First-principles data

[HSE] BiTi2Sb3 in Fmm2, no. 42, -0.5% biaxial strain in the (001) plane: electronic density of states near the Fermi level (within about 0.2 eV) = 0.206 states/eV per atom
[r²SCAN] Ni3Au in I4/mmm, on the lattice of Ni3Cu: magnetic moment = 0.44 μ_B/atom; vs expt.: unstrained Ni0.75Au0.25 (alloy, Fm-3m): saturation moment per atom 0.32 μB (quenched solid solution, from saturation magnetisation extrapolated to 0 K)
[OFR2] NbO in P4/nmm: formation energy from the elements = -1.85 eV per atom; vs expt.: NbO (Pm-3m): formation enthalpy -420 kJ/mol, or -2.18 eV/atom (298 K)
[r²SCAN] Ag2Cs3I in P4/mmm, no. 123, +3% uniaxial strain along [100], other dimensions held: strain energy Es = 2.048 meV atom⁻¹, uniaxial stress σ (positive in tension) = 0.519 GPa
[PET-OMat-S+D3(BJ) (machine-learned potential)] ordered In0.75Ga0.25Te in P3m1, no. 156: V/N = 33.8 Å³ per atom
[r²SCAN] Sn2NbTaZrHf in Ama2, no. 40: V/N = 21.0 Å³ per atom
[PET-OMat-S (machine-learned potential)] Sn2NiP3 in Cm, no. 8: V/N = 22.4 Å³ per atom
[GGA-PBEsol] Pd2Ni7 in P-62m, no. 189: V/N = 11.6 Å³ per atom
[SOGGA] MgCoMn2 in F-43m, no. 216 (remark: not the ground state; without LO-TO splitting): highest-frequency Γ mode without LO–TO splitting = 354 cm^-1
[BLYP] InTa7 in Cmmm, no. 65, at 3 GPa: electronic density of states near the Fermi level (within about 0.2 eV) = 0.782 states/eV per atom
[HSE] Au5In in P2/m: electronic density of states near the Fermi level (within about 0.2 eV) = 0.239 states/eV per atom
[r2SCAN+D3(BJ)] C12H10CuN12 in P-1, no. 2, +0.75% biaxial strain in the (001) plane: magnetic moment = 0.03 μ_B/atom
[PBE0] ordered InTe0.5Se0.5 in P-6m2, no. 187: calculated bandgap energy = 1.33 eV
[rev-vdW-DF2] CdN6 in P2_1/c, no. 14: density = 3.151 g cm⁻³, mean NN distance = 1.328 Å, a-axis length = 3.679 Å, unit-cell edge length b = 16.75 Å, cell parameter along the c axis = 7.657 Å, β angle of the conventional unit cell = 118.7 °; vs expt.: CdN6 (orthorhombic, Pbca): density 3.24 g/cm³ (298 K)
[r²SCAN] Ti2Pb3O5F4 in I4/mmm, no. 139, at 8 GPa: electron effective mass m* = 0.65 m_0
[r²SCAN] PdCo2Pt5Ni2 in P2/m, +1% uniaxial strain along [100]: electronic density of states near the Fermi level (within about 0.2 eV) = 0.827 states/eV per atom, spin polarization near the Fermi level = -50.86 %, maximum atom-resolved spin moment = 2.223 μB, strain energy Es = 1.092 meV atom⁻¹, uniaxial stress σ (positive in tension) = 2.573 GPa
[r²SCAN] IrRu in P-3m1, no. 164, -3% biaxial strain in the (0001) plane: out-of-plane strain normal to (0001) = 2.031 %
[HSE] NbPt2Ge2 in I4/mmm, no. 139: electronic density of states near the Fermi level (within about 0.2 eV) = 0.688 states/eV per atom
[GGA-PBEsol] Ba3ZrTi2O9 in Pmm2, at 3 GPa: V/N = 13.2 Å³ per atom
[r2SCAN+rVV10] VNiO4 in C2/m, no. 12, +3% uniaxial strain along [010]: magnetic moment = 0.17 μ_B/atom
[r²SCAN] VCs2F2I4 in I4/mmm, no. 139: calculated bandgap energy = 0.80 eV
[mBJ] HfSc2BaO6 in P4/mmm, no. 123: electron effective mass m* = 0.78 m_0
[r2SCAN+rVV10] MoZrSeTe3 in P3m1: V/N = 27.0 Å³ per atom
[HSE] LuZrNO2 in Imma: calculated Eg^dir = 1.571 eV, median photon energy of the optical transitions = 7.447 eV
[r²SCAN] Mg5Ag in I4/mcm, no. 140: electronic density of states near the Fermi level (within about 0.4 eV) = 0.357 states/eV per atom
[r²SCAN] MoNbO5 in Pmma, no. 51: V/N = 12.3 Å³ per atom
[TPSS] Ir5FeV4 in P4/mmm, no. 123: formation energy from the elements = -0.40 eV per atom
[TASK] Ti7As in I4/mmm, no. 139: calculated bandgap energy = 0.00 eV
[MS0] CsCl-type AlFe, +2% uniaxial strain along [110] (remark: doubtful: the cells may be in different spin or electronic states, so their differences needn't come from the stated change): magnetic moment = 0.38 μ_B/atom
[evGW@r2SCAN] chalcopyrite AlAgSe2: calculated Eg^dir = 2.652 eV; vs expt.: band gap 2.55 eV
[HSE] Cu4ScGd in Pnnm, no. 58 (remark: doubtful: it includes the strain energy of another functional's geometry): energy difference ΔE with respect to the Pmna ordered configuration = -1.659 meV atom⁻¹
[r²SCAN] D019 Ir3Mo, -1% biaxial strain in the (0001) plane: strain energy Es = 6.898 meV atom⁻¹, average in-plane stress (tensile positive) = -7.730 GPa